r2SCAN gives Hf8N5 (P-4m2) a density of states within about 0.4 eV of the Fermi level of 0.432 states/eV per atom.
PBEsol gives a neutral missing S atom (v_S) (next to 2 Nb and 1 W) in a sheet of NbWS4 (niobium tungsten sulfide) (36-atom host supercell) (remark: doubtful) a work function of 5.93 eV.
PBEsol gives NaCl-type lutetium bismuthide a lattice constant a of 6.131 Å, a density of 11.07 g/cm³, a mean distance to the nearest neighbour of 3.065 Å and a shortest distance between two atoms of 3.065 Å. In experiments on LuBi (Fm-3m), a = 6.14 Å (polycrystal, X-ray diffraction).
LDA gives the (11-20) MnFeSSe surface (R3m, rhombohedral) (7.0 Å thick) (remark: doubtful: it includes the strain energy of another functional's geometry) a surface energy of 0.76 J/m².
r2SCAN predicts that a neutral Ga-on-Al antisite defect (Ga_Al) (site 1 of 2) in ordered Ga0.2Al0.8Sb (Imm2, orthorhombic) (30-atom host supercell) has a mean outward shift of the defect site's first shell of neighbours of -0.011 Å and a largest shift of a host atom of 0.013 Å.
PBE+D3(BJ) predicts that a sheet of WMoSe4 (C2/m) (2 layers) has an electron affinity of 3.83 eV.
PBEsol gives the (100) ordered In0.5Al0.5P surface (Pmn2_1, orthorhombic) (8.0 Å thick) an ionization energy of 5.67 eV.
PBEsol gives a neutral missing Si atom (v_Si) in ScLuSi2O7 (C2, monoclinic) (33-atom host supercell) a net spin moment of the cell of 4 μB and a largest spin moment on one atom of 0.895 μB.
PBE gives Sr2CuNi3As4 (strontium copper nickel arsenide) (C222, orthorhombic) a formation energy of -0.63 eV per atom.
r2SCAN+D3(BJ) gives GaIn5Se4S2 (Cm, monoclinic) a mean spacing of the layers of 8.315 Å.
PBEsol predicts that a neutral missing In atom (v_In) (next to 2 As and 2 P) in In6PAs4Sb (Pm, monoclinic) (24-atom supercell, elemental reference states) (remark: doubtful: it includes the strain energy of another functional's geometry) has a formation energy of 3.54 eV.
r2SCAN+D3(BJ) gives Ge4SnSiN8 (P1, triclinic) a calculated widest gap near the Fermi level of 1.838 eV and a calculated gap between filled and empty levels of 1.838 eV.
r2SCAN gives the (001) B1 magnesium oxide surface (8.5 Å thick) (remark: doubtful: it includes the strain energy of another functional's geometry) a surface energy of 1.16 J/m². In the lab, it shows a surface energy of 1.2 J/m² (rock-salt, (001) face).
LDA gives a freestanding sheet of SnGeSSe (Pmc2_1, orthorhombic) (2-layer stack) a calculated smallest direct gap of 1.226 eV.
PBEsol predicts that the (110) surface of AgCuAl2 (P4mm) (4.0 Å film) has a surface energy of 1.22 J/m².
PBEsol predicts that Fe3Ni2 (R-3m) has a magnetic moment of 1.86 μB per atom. When Fe0.6Ni0.4 (alloy, Fm-3m) is measured, the saturation moment per atom is 1.8 μB (experimental value quoted from Swartzendruber et al.).
r2SCAN gives Hg substituting for In in InGaN2 (P3m1) (1 in 9) (remark: doubtful: two programs disagree under PBEsol) a net spin moment of the cell of 1 μB.
PBE predicts that Ti5NbN6 (titanium niobium nitride) (P-3m1, trigonal) has a density of states within about 0.4 eV of the Fermi level of 0.441 states/eV per atom, a shear modulus (Hill average) of 181.3 GPa, a Young's modulus (Hill average) of 447.8 GPa, an elastic constant C11 of 512.0 GPa, an elastic constant C12 of 147.8 GPa and an elastic constant C13 of 182.1 GPa.
PBEsol predicts that the (100) surface plane of TiNbO4 (titanium niobium oxide) (Cmmm, orthorhombic) (9.9 Å thick) has a work function of 4.79 eV.
HSE06@PBE gives a freestanding sheet of ordered In0.5Ga0.5Se (P3m1, trigonal) (thickness 1 layer) a calculated band gap of 2.38 eV.
PBE gives neutral interstitial H (H_i) in NiPt3GeSi3 (Pm, monoclinic) (32-atom host supercell) a largest shift of a host atom of 0.236 Å.
PBEsol gives body-centered cubic niobium (remark: doubtful) a density of states within about 0.4 eV of the Fermi level of 1.308 states/eV per atom.
PBE predicts that the (110) surface of HfTiN2 (P4/mmm) (8.8 Å film) has a work function of 2.33 eV.
PBEsol predicts that the (100) rutile vanadium dioxide surface (6.8 Å thick) has a density of states within about 0.2 eV of the Fermi level of 0.427 states/eV per atom, a spin polarisation near the Fermi level of 76.78 % and a largest spin moment on one atom of 1.057 μB.
HSE06@PBE gives the (001) surface plane of galena (lead sulfide) (Fm-3m, cubic) (11.8 Å thick) an ionization energy of 4.64 eV. As measured, PbS (Fm-3m) has an ionisation energy of 5 eV (photoemission threshold).
HSE06@PBE predicts that wurtzite-derived zinc silicon nitride has a calculated band gap of 4.87 eV.
HSE06 predicts that the (010) surface of Cd3ZnSSe3 (Cm) (10.4 Å film) has an electron affinity of 3.82 eV.
SCAN gives ordered Rb0.25Na0.75F (Pm-3m, cubic) (remark: doubtful: it includes the strain energy of another functional's geometry) an energy of mixing from NaF and RbF in the Fm-3m structure of 169.4 meV/atom.
PBEsol gives a neutral missing S atom (v_S) (site 3 of 3) in a sheet of ordered PtSe0.25S1.75 (36-atom host supercell) (remark: doubtful) an ionization energy of 6.01 eV.
r2SCAN gives the (001) surface plane of Li9Bi2Sb (lithium bismuth antimonide) (Immm, orthorhombic) (14.0 Å thick) an ionization energy of 3.99 eV.
LDA predicts that Ba4SnPb3S8 (barium tin lead sulfide) (P1, triclinic) has an electron effective mass of 0.26 electron masses.
PBEsol predicts that a neutral Ni-on-Co antisite defect (Ni_Co) in MnCoNi6 intermetallic (P4/mmm, tetragonal) (32-atom supercell, elemental reference states) has a formation energy of -0.01 eV.